AgAu3Sn3 [Cm, no. 8] by DFT-PBEsol => DOS near E_F (about ±0.2 eV) 0.362 states/eV per atom
Cu3IrAl8 [Pm-3m] by DFT-HSE06 => DOS near E_F (about ±0.4 eV) 0.351 states/eV per atom, arithmetic mean of the Voigt and Reuss shear moduli 52.21 GPa, Young's modulus (Voigt–Reuss–Hill average) 134.3 GPa, C11 155.3 GPa, C12 79.62 GPa, C44 64.80 GPa
C3OTi4 [R-3m, no. 166] by DFT (LDA) (remark: doubtful: it includes the strain energy of another functional's geometry) => formation energy -1.47 eV per atom
CsLaTe2 [P63/mmc] by DFT-HSE06 => calculated min. direct gap 2.721 eV
K2O [Pnma, no. 62] by DFT-PBEsol => V/N 19.8 Å3/atom [measured: K2O (Fm-3m): volume 22.22 Å³/atom (diffraction)]
GaAsS4 [I-4], on the lattice of InAsS4 by HISS+SOC => C33 38.73 GPa, C44 19.70 GPa, Voigt-Reuss-Hill Poisson ratio ν_VRH 0.146, isotropic aggregate V_P 3.425 km/s, S-wave velocity of the polycrystalline material 2.205 km/s, elastic-constant Debye temperature T_D 242.3 K
stannite Cu2HgGeS4 [I-42m], -2% uniaxial strain along [100] by DFT-r2SCAN => energy difference ΔE with respect to the unstrained lattice 1.240 meV per atom, uniaxial stress (tension positive) -0.983 GPa
MoS3SeW, 2D sheet, uniaxially strained in-plane by -2%, normal to a shortest lattice vector by PET-OMat-S (machine-learned potential) (remark: without LO-TO splitting) => maximum zone-center phonon frequency (no LO-TO splitting) 433 cm-1
TiNbSb [P4/nmm] by DFT-HSE06 => K_0 154 GPa
CoNi2Pd3 [R32, no. 155] by EAM (force field) => V/N 13.2 Å3/atom
C26H20N2O4Se4 [C2/c, no. 15] by rVV10 => conduction-band effective mass 2.33 m_0
As4ReRh3 [Pm, no. 6], under biaxial strain of +2% in the (001) plane, other dimensions fixed by MS-B86bl => DOS near E_F (about ±0.2 eV) 0.548 states/eV per atom